First-principles data

Rb2NaTlBr6 (space group Fm-3m) was studied in r2SCAN+rVV10, where its volume equals 34.0 Å3/atom.

Within DFT (r2SCAN), TiPN3 (space group P2_1) is found to have a total magnetic moment per atom of 0.00 Bohr magnetons per atom.

Sc2(CN2)3 (space group P6_3/mcm) was studied in evGW0, where its calculated band gap equals 5.25 eV.

Within DFT (r2SCAN), Mg2PtGe (space group P63/mmc) is found to have a volume of 17.6 Å3/atom.

Within hybrid DFT (HSE06), Ag2TaNbO6 (space group C2/m) is found to have a calculated band gap of 3.22 eV.

hexagonal perovskite BaNiO3 (temperature: 300) was studied in Boltzmann equation in PET-MAD, on a structure that the potential relaxed and DFT didn't, where its off-diagonal share of the lattice thermal conductivity at 300 K in an MLIP-based BTE calculation equals 1 %, its τ_4ph⁻¹/τ_tot⁻¹ for heat-carrying phonons at T = 300 K (machine-learned potential, Boltzmann equation) equals 11 % and its phonon mean-free-path at a normalised accumulated thermal conductivity of 0.5 at 300 K (Peierls–Boltzmann equation, ML interatomic potential) equals 26.9 nm.

RbNaZnTe2 (space group Cccm) was studied in r2SCAN+rVV10, where its ε_s equals 11.2.

BaO (space group P4/nmm) was studied in DFT (r2SCAN), where its conduction-band effective mass equals 0.48 m_e. In the lab, BaO (phase not stated) shows an electron mass of 0.86 m_e (500 to 700 K, polaron, Hall mobility).

Sr2TiNbO6 (space group I4/m) was studied in PBEsol, at 300 K with vibrations, where its PBEsol volume at 300 K including vibrational effects equals 12.49 Å3/atom.

Within r2SCAN+rVV10, Cd2ZnBr6 (space group Cm) is found to have a ΔE_f of -0.98 eV per atom.

AgCdScI6 (space group P312) was studied in r2SCAN+rVV10, where its m_h* along the heaviest direction equals 0.84 m_e, its separation ΔE between the top valence band and the next lower band at the hole band edge equals 0.48 eV, its minimum CB to CB+1 separation ΔE_min around the CBM equals 0.42 eV, its minimum splitting between the top two valence bands near the VBM equals 0.23 eV, its largest effective mass of either carrier type along any direction equals 0.84 m_e and its larger of the electron and hole density-of-states effective masses equals 1.23 m_e.

InCl3 (space group P6_3/mmc) was studied in HSE06+D3, where its ΔE_f equals -1.18 eV per atom. Measurements on InCl3 (C2/m) find a formation enthalpy of -128.4 kcal/mol, or -1.392 eV/atom (298 K).

Ti2TaRe (space group Fm-3m) was studied in DFT (r2SCAN), where its density ρ equals 11.93 g/cm3, its atomisation energy per atom equals 6.32 eV per atom and its DOS at the Fermi level equals 1.15 per eV per atom.

TiTaH7As4O18 (space group P1) (start: r²SCAN) was studied in GW (G0W0@r2SCAN), where its calculated band gap equals 6.33 eV.

InSb2Te (space group R-3m) was studied in PBEsol, harmonic, where its lowest non-acoustic phonon frequency at Γ using the PBEsol functional (negative values denote imaginary modes) equals 52 cm^-1, its highest zone-centre vibrational frequency in PBEsol neglecting LO–TO splitting equals 123 cm^-1, its lowest phonon frequency at cell-doubling q-points (PBEsol, negative if imaginary) equals 26 cm^-1, its PBEsol frequency of the most unstable phonon mode (negative, or 0 if no mode is unstable) equals 0 cm^-1, its ω_max (PBEsol phonons) equals 132 cm^-1 and its PBEsol mean phonon frequency ⟨ω⟩ equals 83 cm^-1.

CaPd2Si2 (space group I4/mmm) was studied in DFT (r2SCAN), where its reflectance contrast between polarisations at 800 nm equals 10 points and its ratio of the second-largest to the largest principal plasma energy equals 0.94.

MgCdSi2As4 (space group I-4) was studied in hybrid DFT (HSE06), where its calculated min. direct gap equals 1.87 eV.

LaAc2Bi3Te2 (space group I4/mmm) was studied in DFT (r2SCAN), where its ΔE_f equals -1.36 eV per atom.

Mg2OsH6 (space group R-3) (gap: HSE06, wavelength: 532, thickness: 500) was studied in PBE with spin-orbit coupling, by independent particles and with the shift to HSE06's gap, at 532 nm, where its real part of the refractive index at 532 nm including spin-orbit effects (provided the direct gap exceeds the photon energy) equals 2.31 and its optical birefringence at λ = 532 nm (spin-orbit interaction included, provided ħω is below the direct bandgap) equals 0.000.

Br3Cl (space group Pma2) was studied in hybrid DFT (HSE06), where its calculated band gap equals 2.75 eV.

LaIrSi (space group I4_1md) was studied in DFT (PBE), where its volume equals 21.9 Å3/atom. In the lab, LaIrSi (P213) shows a volume of 21.47 Å³/atom (diffraction).

CaGeF6 (space group R-3) was studied in r2SCAN, of the electrons alone, at long wavelengths, where its RI equals 1.404 and its double refraction equals 0.007.

Within DFT (r2SCAN), HfRuP (space group Pnma) is found to have a ΔE_f of -1.16 eV per atom.

BaMg2Se3 (space group Cmc2_1) was studied in DFT (r2SCAN), where its ε_inf equals 4.21, its lowest zone-centre optical mode frequency equals 34 cm^-1, its highest Γ-point phonon frequency including LO–TO splitting equals 333 cm^-1 and its average frequency of the IR-active modes equals 97 cm^-1.